[MS2] Ge2O (space group P-3m1): N(E) within ~0.2 eV of EF = 0.351 states/eV per atom, Fermi velocity averaged over the Fermi surface = 9.937 10⁵ m/s
[r2SCAN meta-GGA] Cd4SSe3 (space group Pm), +1.6% biaxial strain in the (001) plane: calculated band-gap energy = 1.06 eV
[BEEF-vdW] Ni2AuCd (space group #123), under uniaxial strain of -1% in the [100] direction: volume = 15.1 Å^3/atom
[PET-OMat-S (machine-learned potential)] BaCa2S3 (space group #164): C44 = 38.47 GPa, Poisson's ratio (Voigt–Reuss–Hill average) = 0.240, polycrystalline P-wave velocity = 5.329 km s⁻¹, isotropic aggregate VS = 3.118 km s⁻¹, ΘD (elastic) = 345.0 K
[r2SCAN meta-GGA] Cd2Zn3Se3Te2 (space group #160), (11-20) biaxial strain, ε = +0.5%: volume = 27.6 Å^3/atom
[r2SCAN meta-GGA] α-Sr2VO4 (space group #139), (001) biaxial strain, ε = +1%: lattice strain Δd/d0 of the (001) planes = -0.720 %
[optB86b-vdW] D019 Fe3Ga (space group P63/mmc), +1.6% biaxial strain in the (10-10) plane, other dimensions held: calculated band-gap energy = 0.00 eV
[B3PW91] Ga4AlSb5 (space group #44): calculated direct band gap = 1.113 eV [experiment: Al0.2Ga0.8Sb (alloy, F-43m): band gap = 0.94 eV (300 K, cast ingot, p-type 8.6e17 to 2.8e18 cm-3, optical)]
[DFT (PBEsol)] W2Si3C5 (space group #156) (remark: without LO-TO splitting): ω_max(Γ) = 798 1/cm
[HISS] Sr2CN2F2 (space group #164), under uniaxial strain of +1% in the [1-100] direction: calculated direct band gap = 5.546 eV, E_strain = 0.385 meV/atom, σ_uniaxial (tensile > 0) = 0.741 GPa
[HSE06 hybrid DFT] BaSr3Bi2O (space group #71): calculated band-gap energy = 1.32 eV
[DFT (PBEsol)] Fe4PdPt3 (space group C222): incompressibility = 224 GPa
[r2SCAN meta-GGA] Ca2Pd4SiGeSb2 (space group #38): N(E) within ~0.2 eV of EF = 0.416 states/eV per atom, G_VRH = 24.73 GPa, aggregate Young's modulus Y (VRH) = 68.03 GPa, Poisson's ratio (Voigt–Reuss–Hill average) = 0.375, polycrystalline P-wave velocity = 4.225 km s⁻¹, isotropic aggregate VS = 1.888 km s⁻¹
[MS-PBEl] Cs2SbOF5 (space group #107) (remark: doubtful): direction-averaged hole mass mh (harmonic mean) = 5.212 m_0
[HSE06 hybrid DFT] NaLiCa2AsP (space group #6), 2:2 superlattice: calculated band-gap energy = 2.38 eV
[rVV10] Hf2SnS5Te (space group #1): volume = 25.3 Å^3/atom
[SevenNet-l3i5 (machine-learned potential)] TiNb2Mn3 (space group P4/mmm), -0.5% uniaxial strain along [100]: E_strain = 0.153 meV/atom, σ_uniaxial (tensile > 0) = -0.715 GPa
[HISS] SbTeS2 (space group #1), using the AsTeS2 cell parameters: calculated direct band gap = 1.244 eV
[AFQMC] MgTlF3 fluoroperovskite, at 8 gigapascals: incompressibility = 115 GPa
[GAM] Ag3In (space group P-6m2): volume = 20.6 Å^3/atom [experiment: Ag3In (Pm-3m): volume = 17.79 Å³/atom (diffraction)]
[r2SCAN meta-GGA] CaCu2In (space group #123) (remark: without LO-TO splitting): ω_max(Γ) = 228 1/cm
[DFT (PBEsol)] LiScNiGe (space group #216), using the LiScNiSi cell parameters: largest single-site spin moment (m_max) = 0.000 Bohr magnetons
[DFT (PBEsol)] Cu2HgSnS4 (space group #121) (remark: doubtful): c-axis lattice thermal conductivity at 300 K = 1.972 W/(m·K)
[HSE06 hybrid DFT] Fe2CoNi3 (space group #10) (remark: doubtful: the cell isn't fully relaxed): magnetization M = 1.75 μB/atom
[rev-vdW-DF2] Ca2RhAl3 (space group #166): calculated band-gap energy = 0.00 eV
[r2SCAN meta-GGA] Ga3Al2AsBi4 (space group #44) (remark: without LO-TO splitting): ω_max(Γ) = 316 1/cm
[HSE06 hybrid DFT] NaLa2AgTe4 (space group #10): E_f = -1.37 eV/atom
[r2SCAN meta-GGA] LiZn2GaS4 (space group I-42m), at 5 GPa: total (electronic + ionic) dielectric constant = 7.5
[rev-vdW-DF2] Re5S6Se4 (space group #8): N(E) within ~0.4 eV of EF = 0.392 states/eV per atom
[N12] WTiZrSnS8 (space group #2): E_f = -0.81 eV/atom
[optB88-vdW] Au2ZnSiS4 (space group #31), -3.6% biaxial strain in (001), no Poisson relaxation: calculated direct band gap = 1.263 eV
[GLLB-SC] InGa2N3 (space group #119), under uniaxial strain of -1.5% in the [001] direction: calculated band-gap energy = 1.59 eV